Computed values

[HSE] tetragonal AgLuTe₂ (P4̄2₁m), (101) surface plane, 7.7 Å slab: electron affinity = 3.60 eV
[PBEsol+DMFT] LiTi3O6 (R3), neutral Ti vacancy (site 2 of 3), 40-atom cell: largest lasting moment of a d shell in the paramagnet = 0.052 μB, largest instantaneous moment of a d shell = 1.174 μB
[HSE] monoclinic SrGe₂O₅ (C2/c): calculated widest gap near the Fermi level = 4.349 eV, calculated gap between filled and empty levels = 4.349 eV
[BEEF-vdW] cubic Al₂Ti₆C (Fm3̄m), (111) surface plane, 9.4 Å slab: net magnetic moment = 0.20 μB/atom
[HISS] wurtzite CdO (P63mc): calculated band gap = 1.87 eV; vs experimental value: CdO (Fm-3m): band gap 0.8 eV
[GGA-PBEsol] orthorhombic FeSb₂ (Pnnm), (001) surface plane, 7.8 Å slab (remark: doubtful: the average over energy may be far from the value at the Fermi level itself, and can even change the other way): density of states within about 0.2 eV of the Fermi level = 0.909 states/eV per atom
[SCAN+rVV10] rhombohedral FeUBa₃Se₆ (R3̄c) (remark: not the ground state): density of states within about 0.4 eV of the Fermi level = 0.420 states/eV per atom, spin polarisation near the Fermi level = 25.22 %, largest spin moment on one atom = 3.361 μB
[r²SCAN] Zr2AlC (R-3m), (11-20) surface, 9.9 Å film: work function = 3.01 eV
[GGA-PBEsol] cubic Au₇Rh (Fm3̄m), Ag atom occupying an Au lattice site (next to 12 Au), substituted fraction x = 1/28: substitution energy = -0.27 eV
[rVV10] NbMo3Se7Te (P1), Sc substituting for Mo (next to 5 Se and 1 Te), 1 in 6: substitution energy = -0.42 eV
[r²SCAN] rhombohedral ordered In₀.₅Al₀.₅P₀.₅Sb₀.₅ (R3m), (112̄0) surface plane, 4.2 Å slab: ionization energy = 5.57 eV
[DFT-LDA] InGaS3 (P61) (remark: doubtful: it includes the strain energy of another functional's geometry): formation energy = -0.71 eV/atom
[HSE12s] orthorhombic VTaSi (Pnma), (001) surface plane, 7.8 Å slab: density of states within about 0.2 eV of the Fermi level = 0.496 states/eV per atom
[BLYP] monoclinic Zn₂IrMg₂ (C2/c), (001) surface plane, 9.9 Å slab (remark: doubtful: it includes the strain energy of another functional's geometry): surface energy = 0.96 J/m2
[PET-OMat-S (machine-learned potential)] vacancy-ordered double perovskite RuK₂Br₆, S atom occupying a Br lattice site, substituted fraction x = 1/24: substitution energy = 1.17 eV
[SevenNet-0 (machine-learned potential)] tetragonal HfGeO₄ (P4/nbm): volume = 10.4 Å³/atom; vs experimental value: HfGeO4 (I41/a): volume 10.34 Å³/atom (diffraction)
[r²SCAN+D3(BJ)] PdZrAs2 (P4/nmm), (100) surface, 7.7 Å film: density of states within about 0.2 eV of the Fermi level = 0.585 states/eV per atom
[HISS+SOC] rhombohedral ordered MgS₀.₅Te₀.₅ (R3m): calculated widest gap near the Fermi level = 2.397 eV, calculated gap between filled and empty levels = 2.397 eV
[PBE0] rhombohedral GeAs₂Te₄ (R3̄m), W atom occupying a Ge lattice site, substituted fraction x = 1/4 (remark: doubtful: the moment doesn't fit the electron count, so bands are partly filled on this k-mesh): calculated widest gap near the Fermi level = 0.351 eV, calculated gap between filled and empty levels = 0.000 eV, net spin moment of the cell = 3 μB, largest spin moment on one atom = 2.085 μB
[optB86b-vdW] monoclinic SnGeS₃ (P2₁/c), atomically thin sheet, number of layers: 1: electron affinity = 3.80 eV
[LAK] tetragonal Al₆Ni₂CoRu₃ (I4/mmm): density of states within about 0.4 eV of the Fermi level = 0.217 states/eV per atom
[PET-OMat-S (machine-learned potential)] monoclinic MnCaCsCl₆ (C2): volume = 34.4 Å³/atom
[rMS-RPBEl] La4SbTe7 (P-4m2), neutral Te vacancy (site 5 of 5), 24-atom cell, from the pure elements (remark: doubtful: it includes the strain energy of another functional's geometry): formation energy = 3.23 eV
[GGA-PBEsol] rhombohedral CrLaO₃ (remark: not the ground state): largest spin moment on one atom = 2.682 μB; vs experimental value: CrLaO3 (Pnma): ordered moment 2.8 μB (powder, for Cr, neutron diffraction)